DFT (PBE) predicts that N substituting for O (next to 5 Mg and 1 Zn) in Mg5ZnO6 (C2/m) (1 out of 12) has a calculated maximum gap around the Fermi energy of 2.546 eV and a calculated energy gap between occupied and unoccupied states of 0.000 eV.
DFT (PBEsol) gives a neutral Ti vacancy defect (site 1 of 3) in Ti8Si7Ge (C2/m) (32 atoms per supercell) a mean radial displacement of the defect's first coordination shell (positive outward) of -0.054 Å and a maximum atomic displacement in the host lattice of 0.170 Å.
vdW-DF-cx predicts that a neutral Se-on-Ga antisite (site 2 of 2) in In2Ga2S3Se (P3m1) (32-atom cell, from the pure elements) (remark: doubtful: it includes the strain energy of another functional's geometry) has a defect formation enthalpy ΔH_f of 2.6 eV.
optB88-vdW predicts that the (001) surface of bcc Fe (Im-3m) (9.8 Å film) has an electron work function of 4.3 eV. In the lab, it shows a work function of 4.67 eV ((001) face).
DFT (PBE) predicts that SiGeC2O8 (P1) has a hole effective mass (harmonic mean over directions) of 4.517 m₀.
DFT (PBE) predicts that a (11-20)-oriented SrGaAl2Si surface (P-3m1) (4.2-Å-thick slab) has a mean nearest-neighbor separation of 2.663 Å, a slab thickness between the outermost nuclei of 2.440 Å and a closest atom–atom distance of 2.458 Å.
revPBE gives a (0001)-oriented alpha-gallium(III) oxide surface (4.5-Å-thick slab) an ionisation energy of 6.0 eV.
DFT (PBEsol) gives the (010) surface of Cd5HgSe3Te3 (Cm) (6.7 Å film) an ionisation energy of 5.3 eV.